At the DFT (PBEsol) level, tetragonal Ba4H4At3I [I4mm] shows an average volume per atom of 28.5 Å^3/atom.

According to DFT-LDA, trigonal Ga3InN2As2 [P3m1] has an average volume per atom of 17.3 Å^3/atom.

At the DFT (PBEsol) level, In5NP2As2 [R3m] (at 4 GPa) shows an average volume per atom of 23.1 Å^3/atom.

According to rVV10, LuSc3C2Cl4 [Pm] (remark: doubtful: it relaxed to a cell whose proportions differ from the given one's by over 8%) has an average volume per atom of 18.8 Å^3/atom.

According to DFT (PBEsol), hexagonal AlTa [P-6m2] has an average volume per atom of 16.8 Å^3/atom.

Experiment gives unstrained LiI (Fm-3m) a volume of 27.00 Å³/atom (diffraction). According to rVV10, trigonal LiI [P-3m1] (uniaxial strain ε = +1% along [1-100]) has an average volume per atom of 32.0 Å^3/atom.

At the HSE06 hybrid DFT level, Ir5Ni [P4/mmm] (+2% biaxial strain in the (110) plane) shows an average volume per atom of 13.7 Å^3/atom.

According to DFT (PBEsol), hexagonal Mg3Ca [P63/mmc] has an average volume per atom of 26.3 Å^3/atom.